First-principles data

Q: What does WC give for sphalerite-type cadmium selenide?
A: The volume per atom is 28.0 A^3/atom.
Measurements on CdSe (P63mc) find a volume of 28.05 Å³/atom (diffraction).

Task: estimate the PBEsol result for GaN in P-6m2.
Answer: volume per atom 10.0 A^3/atom
As measured, GaN (P63mc) has a volume of 11.52 Å³/atom (diffraction).

Q: What does r²SCAN+rVV10 give for PbGe₂C in P3m1, no. 156 (pressure: 4 GPa)?
A: The volume per atom is 18.3 A^3/atom.

Q: What does PET-OMAD-S (machine-learned potential) give for Sn3Si3C2 in P3m1?
A: The volume per atom is 21.4 A^3/atom.